DFT results

We ran PBE+D3(BJ) on AlTaSe4 (P-6m2) (at 0.5 GPa) and found that its volume is 20.6 Å³ per atom.
When VSe (Fm-3m) (started as R-3m) is calculated with PBEsol (remark: not the ground state), the density is 6.095 g/cm³, the mean distance to the nearest neighbour is 2.606 Å, the lattice constant a is 5.212 Å and the shortest distance from V to another atom is 2.606 Å.
We ran revPBE+D3(BJ) on In8N7Sb (Cm) and found that its density of states within about 0.4 eV of the Fermi level is 0.088 states/eV per atom.
We ran PET-OMAD-S (machine-learned potential) on rock-salt CaO and found that its bulk modulus is 110 GPa. In the lab, it shows a bulk modulus of 111 GPa (lime, 298 K, isothermal).
When SnGeSeS3 (P1) (-1.5% uniaxial strain along [001], other dimensions held) is calculated with PBEsol, the energy relative to the unstrained cell is 1.005 meV/atom and the uniaxial stress, positive in tension is -0.669 GPa.
When chloromagnesite (MgCl2) is calculated with rev-vdW-DF2, the computed band gap is 5.41 eV. As measured, MgCl2 (R-3m) has a band gap of 9.2 eV.
When ZnSb2 (Pa-3) is calculated with MACE-MPA-0 (machine-learned potential), the lowest optical phonon at the zone centre (negative if imaginary) is 10.62 cm⁻¹.
When GaAl5N6 (P31m) (+2% biaxial strain in the (11-20) plane, other dimensions held) is calculated with HSE06@PBE, the computed band gap is 4.61 eV.
We ran PBEsol on PdP2 (C2/c) and found that its lattice constant a is 6.780 Å, its lattice constant b is 5.850 Å, its lattice constant c is 5.860 Å, its density is 5.676 g/cm³, its mean distance to the nearest neighbour is 2.251 Å and its β of the conventional cell is 122.0 °. Experimentally, it has a density of 5.631 g/cm³ (monoclinic, single crystal, X-ray density, single-crystal X-ray diffraction).
When Ag (Fm-3m) is calculated with EAM (force field), the volume is 17.1 Å³ per atom. In experiments on it, the volume is 17.06 Å³/atom (diffraction).
We ran RPBE on BaTiO2S (P4/mmm) and found that its formation energy is -2.38 eV per atom.
We ran PBEsol on alpha-GeTe and found that its lattice constant a is 4.163 Å, its lattice constant c is 10.48 Å, its density is 6.338 g/cm³, its mean distance to the nearest neighbour is 2.829 Å, its shortest distance from Te to its first shell of neighbours is 2.829 Å and its longest distance from Te to its first shell of neighbours is 3.129 Å. Experiment gives it a = 4.173, c = 10.691 Å (300 K, diffraction) and a density of 6.14 g/cm³.
We ran PET-OMat-S (machine-learned potential) on Ir4PtNi2Al (R-3m) and found that its elastic constant C11 is 392.1 GPa, its elastic constant C12 is 219.7 GPa, its elastic constant C13 is 150.2 GPa, its elastic constant C33 is 404.1 GPa and its elastic constant C44 is 51.87 GPa.
When Sn2GePb (P3m1) (-3% uniaxial strain along [0001]) is calculated with PET-MAD-S 1.6 (machine-learned potential), the volume is 33.3 Å³ per atom.
When B20 CoSi (P2_13) (+1% biaxial strain in the (001) plane, other dimensions held) is calculated with GFN1-xTB (tight binding), the energy relative to the unstrained cell is 3.138 meV/atom and the mean in-plane stress, positive in tension is 4.207 GPa.
We ran PBE on TaNb3C2N2 (R-3m) (+0.8% biaxial strain in the (0001) plane) and found that its lattice constant a is 3.174 Å, its lattice constant c is 30.59 Å, its density is 9.550 g/cm³, its mean distance to the nearest neighbour is 2.224 Å, its shortest distance from N to its first shell of neighbours is 2.213 Å and its longest distance from N to its first shell of neighbours is 2.250 Å.
We ran PBE on pre-perovskite PbTiO3 (I4/m) and found that its electron effective mass is 1.08 electron masses.
When Ba2TiRuO6 (Fm-3m) is calculated with PBE, the density of states at the Fermi level is 0.230 states/eV per atom, the spin polarisation near the Fermi level is -99.93 % and the largest spin moment on one atom is 1.064 μB.
When RuCo2NiSi8 (Pmmm) (+0.75% biaxial strain in the (001) plane) is calculated with PET-OMat-S (machine-learned potential), the volume is 13.7 Å³ per atom.
When trigonal Se (P3121) is calculated with PBE+D3(BJ) (remark: doubtful: it relaxed to a cell whose proportions differ from the given one's by over 8%), the elastic constant C33 is 99.69 GPa, the elastic constant C44 is 38.04 GPa and the Poisson's ratio (Hill average) is 0.220. Measurements on it find a C33 of 74.1 GPa (hexagonal, single crystal, 300 K), a C44 of 14.9 GPa (hexagonal, single crystal, 300 K) and a Poisson's ratio of 0.27 (trigonal, isotropic value calculated from elastic data).
When TiC (P63/mmc) is calculated with PBE, the computed band gap is 0.00 eV.
When SnGe (I-4m2) is calculated with PBE+D3(BJ), the density of states within about 0.2 eV of the Fermi level is 0.418 states/eV per atom and the mean Fermi velocity is 12.91 10⁵ m/s.
When Mo3InTe3 (P6_3/m) is calculated with PET-OMAD-S (machine-learned potential) (remark: without LO-TO splitting), the highest zone-center phonon is 267 cm⁻¹.
When TiSi3O8 (Cmmm) (-2.4% biaxial strain in the (100) plane) is calculated with rigid-ion Morse (force field), the volume is 8.6 Å³ per atom.
When Mg2CuCd (Fm-3m) is calculated with LDA, the density of states within about 0.2 eV of the Fermi level is 0.277 states/eV per atom, the mean Fermi velocity is 12.28 10⁵ m/s, the shear modulus (Hill average) is 25.56 GPa, the Young's modulus (Hill average) is 68.43 GPa, the elastic constant C11 is 80.54 GPa and the elastic constant C12 is 65.74 GPa.
When Bi5Sb3Se12 (Pm) (+5.4% shear strain between [100] and [010]) is calculated with MACE-MPA-0+D3(BJ) (machine-learned potential), the energy relative to the unstrained cell is 6.129 meV/atom and the shear stress is 1.299 GPa.
We ran TPSS on ordered Sn0.75Si0.25 (P3m1) and found that its computed band gap is 0.00 eV.
When K4PbCSe (R3m) is calculated with PET-OMat-S+D3(BJ) (machine-learned potential), the lowest optical phonon at the zone centre (negative if imaginary) is 19.33 cm⁻¹.
We ran MACE-MPA-0 (machine-learned potential) on CrFePt3Ni3 (P-4m2) and found that its formation energy is -0.18 eV per atom.
We ran PBE on Y2Mn5Co12 (R-3m) and found that its volume is 12.5 Å³ per atom.
We ran MACE-MPA-0 (machine-learned potential) on Cu2CN2 (I4/mmm) (-2.25% biaxial strain in the (100) plane, other dimensions held) (remark: without LO-TO splitting) and found that its highest zone-center phonon is 1977 cm⁻¹.
We ran PBE+U on NaCu2CrF7 (C2/c) and found that its largest spin moment on one atom is 2.950 μB.